Computed values

Formula	Symmetry	Theory	Result	lab value
Pd7Sn	Fm-3m	GFN1-xTB (tight binding)	volume 15.3 Å³/atom	-
AuRb5O2Te	P4/mmm	hybrid DFT (HSE06)	lowest optical phonon at the zone centre (negative if imaginary) 44.11 cm⁻¹	-
HfV2 intermetallic	I4/mmm	DFT-PBEsol	phonon-limited resistivity at 300 K 42.9 μΩ cm	HfV2 (Fd-3m): resistivity 70 μΩ cm (polycrystal, 293 K, four-probe)
LaYAgCu intermetallic	P4mm	PET-MAD-S 1.6 (machine-learned potential)	lowest optical phonon at the zone centre (negative if imaginary) 59.86 cm⁻¹	-